Computed values

According to DFT (r2SCAN), the (100) surface of Ti2GeSi3 [C2] (8.4 Å film) has a work function φ of 4.2 eV. At the PW91 level, I substituting for Se (next to 2 Ta and 1 Zr) in a sheet of HfZrTaSe6 (1 in 18) (remark: doubtful) shows a work function φ of 4.9 eV. At the DFT-LDA level, the (11-20) surface of Li5TlIn [R3m] (6.8 Å film) shows a work function φ of 3.9 eV. According to DFT-LDA, the (0001) surface of TaSi [P63/mmc] (19.7 Å film) has a work function φ of 4.8 eV. At the DFT (PBEsol) level, the (001) face of fcc copper (19.6 Å film) shows a work function φ of 4.7 eV. When the (001) surface of Cu (Fm-3m) is measured, the work function is 4.6 eV (single crystal, (001) face). At the DFT-LDA level, the (110) face of β-PdCu (12.8 Å film) shows a work function φ of 5.4 eV. At the DFT (PBEsol) level, the (100) face of Ru2CuAl6 [C2/m] (16.7 Å film) shows a work function φ of 4.0 eV. According to r²SCAN+D3(BJ), the (110) surface of Li2AgCd [F-43m] (11.4 Å film) has a work function φ of 3.7 eV. According to DFT (PBE), the (010) face of PtAuSn8 [C222] (17.6 Å film) has a work function φ of 4.0 eV. According to PBE+D3(BJ), an ultrathin sheet of NbSnS2Se2 [Pm] (2 layers) has a work function φ of 5.4 eV. At the DFT (PBEsol) level, a thin (001)-oriented layer of Ba2CuO3 (about 13 Å thick (on the ordered crystal's own axes), with Ca for the outermost Ba) shows a work function φ of 3.0 eV. According to DFT (PBE), the (110) face of rock-salt tin(II) selenide [Fm-3m] (10.5 Å film) has a work function φ of 4.0 eV. In experiments on SnSe (Pnma), the work function is 3.9 eV. At the DFT (PBEsol) level, the (11-20) face of CuFe [R-3m] (8.7 Å film) shows a work function φ of 4.4 eV. At the DFT (r2SCAN) level, the (100) face of ε-Ag3Sn (9.6 Å film) (remark: doubtful) shows a work function φ of 4.5 eV. At the PBE+D3 level, the (010) face of Al2Cu [Cmcm] (5.8 Å film) shows a work function φ of 4.4 eV. At the RPBE level, the (010) face of HfTiSi4 [Amm2] (7.2 Å film) shows a work function φ of 4.4 eV. At the DFT (PBE) level, the (110) face of rock-salt hafnium monocarbide [Fm-3m] (6.5 Å film) shows a work function φ of 3.2 eV. As measured, HfC (Fm-3m) has a work function of 4.63 eV. At the DFT (PBE) level, the (100) face of Nb2CN [Imm2] (6.0 Å film) shows a work function φ of 3.9 eV. According to DFT (r2SCAN), the (100) surface of ZrTiSi2 [Pmn21] (3.7 Å film) has a work function φ of 4.0 eV. At the PBE+D3(BJ) level, the (10-10) face of Si2CGe [P63mc] (8.8 Å film) shows a work function φ of 5.2 eV. According to DFT-LDA, an ultrathin sheet of MoSTe [P3m1] (3 layers) (remark: doubtful) has a work function φ of 3.9 eV. At the DFT (PBE) level, the (110) face of VNiSi [F-43m] (7.8 Å film) shows a work function φ of 4.8 eV. According to DFT-LDA, the (110) face of KHg2 [Imma] (10.8 Å film) has a work function φ of 3.1 eV. According to DFT-LDA, substitutional sulfur on the bromine site in a sheet of ZrAsBr (1 in 12) (remark: doubtful) has a work function φ of 5.3 eV. According to DFT (r2SCAN), the (001) face of ZrTiSi4 [P2/c] (6.4 Å film) has a work function φ of 4.2 eV. At the DFT (PBEsol) level, the (111) face of alpha-elemental iron (5.7 Å film) shows a work function φ of 4.0 eV. Experimentally, the (111) surface of Fe (Im-3m) has a work function of 4.81 eV ((111) face). At the DFT (PBE) level, the (11-20) face of AlCu [P-6m2] (7.0 Å film) shows a work function φ of 4.2 eV. According to PBE+D3, a sheet of SnCuO2 [P4mm] (3 layers) (remark: doubtful) has a work function φ of 5.0 eV. According to DFT (PBE), the (11-20) face of WC-type tungsten mononitride (5.7 Å film) has a work function φ of 4.5 eV. Experimentally, WN (phase not stated) has a work function of 5 eV (capacitor top electrode material). According to DFT (PBE), the (010) face of In2AuSb3 [Imm2] (14.0 Å film) has a work function φ of 4.6 eV. According to DFT (PBEsol), a (100) film of OsSb2 (about 9 Å thick, with Bi for the outermost Sb) has a work function φ of 4.4 eV. At the DFT-LDA level, an ultrathin sheet of NbSSe [P-3m1] (3 layers) (remark: doubtful) shows a work function φ of 6.1 eV.